DFT results

compound & symmetry & case & expt. & method & remark & net magnetization [μ_B/atom] \\
\hline
MnCo$_3$Pt$_2$Ni$_2$ & P$\bar{4}$m2 & - & - & vdW-DF-cx & - & 1.27 \\
Hf$_2$MnAu$_9$ & P4/mmm & - & - & GGA-PBEsol & doubtful & 0.39 \\
FeCo$_2$Ni$_2$Pt & Amm2 & ordered Amm2 structure with 57% unlike-atom pairs & - & GGA-PBEsol & - & 1.26 \\
Co2Pt & Cmcm & -3.6% uniaxial strain along [100], other dimensions held & - & GGA-PBEsol & - & 1.26 \\
Cr$_6$CoRh & P$\bar{4}$m2 & - & - & GGA-PBEsol & doubtful & 0.15 \\
Hf$_2$VS$_2$Se$_4$ & P$\bar{3}$m1 & +1.6% strain applied along the [0001] axis & - & HSE06+D3(BJ) & - & 0.11 \\
MnTe2 & R-3m & - & - & rMS-RPBEl & - & 1.04 \\
Fe$_5$Co$_4$Si$_3$ & Imm2 & - & - & optPBE-vdW & - & 1.29 \\
PrVOSe$_2$ & C2/m & - & - & HSE & - & 0.80 \\
FeGeOS & P4/nmm & - & - & rev-vdW-DF2 & - & 0.76 \\
KV$_2$Br$_6$ & P$\bar{3}$1m & FM state & - & r²SCAN & - & 0.56 \\
Ru$_2$FeAl & Fm$\bar{3}$m & (110) plane strained biaxially by -0.8% & - & HISS & not the ground state & 1.11 \\
ZnNi$_5$ & Cmmm & - & - & HSE & - & 0.57 \\
Sr$_3$RuFe$_2$O$_9$ & P$\bar{3}$m1 & - & - & HSE & - & 0.80 \\
LaFe$_2$Ga & P6$_3$/mmc & FM state & - & GGA-PBEsol & - & 0.49 \\
FePt$_2$Ni & P4/mmm & (001) plane strained biaxially by +1.5% & - & HISS & - & 1.44 \\
WCoPt$_6$ & Fmmm & - & - & GGA-PBEsol & - & 0.26 \\
FeIr$_2$Al$_3$ & P4/mmm & - & - & r²SCAN & - & 0.02 \\
Y$_2$CoPt & P4/mmm & at the lattice parameters of Y$_2$CoNi & - & DFT-LDA & - & 0.00 \\
VSn$_3$S$_7$Se & P3m1 & (0001) plane strained biaxially by -3% & - & r²SCAN & - & 0.09 \\
La2TbAg & P4/mmm & - & - & GGA-PBEsol & - & 1.60 \\
KUCuS$_3$ & Cmcm & +1.5% [001] uniaxial strain, lateral dimensions fixed & - & PBEsol+SOC & - & 0.28 \\
Sr2UNiO6 & Fm-3m & - & - & r2SCAN+SOC & - & 0.20 \\
MnFe$_8$Co$_3$Pt$_4$ & P4mm & - & - & HSE & - & 2.16 \\
manganese aluminum (MnAl) & Pm$\bar{3}$m & +1.5% [111] uniaxial strain, lateral dimensions fixed & - & DFT-LDA & - & 0.89 \\
Mg$_4$Ce$_2$PtCu & Amm2 & - & - & r²SCAN & - & 0.29 \\
iron platinum (FePt) & R$\bar{3}$m & - & FePt (P4/mmm): saturation moment per atom = 1.7 μB (magnetization) & PBEsol+SOC & - & 1.53 \\
CoFeAs & P4/nmm & - & - & GGA-PBEsol & - & 0.68 \\
NbCrPt$_6$ & P4/mmm & - & - & MVS & - & 0.49 \\
Na$_2$OsCl$_6$ & R$\bar{3}$ & (0001) plane strained biaxially by -1% & - & HSE12s & - & 0.22 \\
SrNiF4 & Cmcm & - & - & WC & - & 0.33 \\
uranium antimonide (USb) & P6$_3$/mmc & wurtzite-type initial configuration & - & HSE & - & 1.50 \\